Computed values

Q: What does r2SCAN give for Ni2In [Fd-3m] (remark: without LO-TO splitting)?
A: The highest zone-center phonon frequency is 329 cm-1.

Task: estimate the HSE06 result for CdPbF6 [R-3] (+1.5% biaxial strain in the (0001) plane) (remark: doubtful: it relaxed to a cell whose proportions differ from the given one's by over 8%).
Answer: calculated band gap 4.21 eV

Task: estimate the PET-OMat-S (machine-learned potential) result for Ga3Al3P4As2 [P3m1].
Answer: shear modulus (Hill average) 44.87 GPa, Young's modulus (Hill average) 111.7 GPa, elastic constant C11 140.0 GPa, elastic constant C12 43.50 GPa, elastic constant C13 34.41 GPa and elastic constant C33 150.5 GPa

Task: estimate the HSE06 result for NbRuCo2 [P4/mmm] (applied [001]–[110] shear of +3%).
Answer: lowest optical phonon at the zone centre (negative if imaginary) 174.9 cm⁻¹

Q: What does BLYP give for L21 YCu2In?
A: The volume is 19.2 Å³/atom.
Experimentally, it has a volume of 17.98 Å³/atom (diffraction).

Task: estimate the PET-OMat-S (machine-learned potential) result for TaRuCoCu [F-43m].
Answer: formation energy -0.07 eV/atom

Q: What does HSE03 give for TaTiHf2Nb2Si4 [P2/m]?
A: The calculated band gap is 0.00 eV.

Task: estimate the PBEsol result for NaNbS2 [P63/mmc].
Answer: elastic constant C33 143.8 GPa, elastic constant C44 43.90 GPa, Poisson's ratio (Hill average) 0.237, longitudinal speed of sound in a polycrystal 5.992 km/s, transverse speed of sound in a polycrystal 3.518 km/s and elastic Debye temperature 447.4 K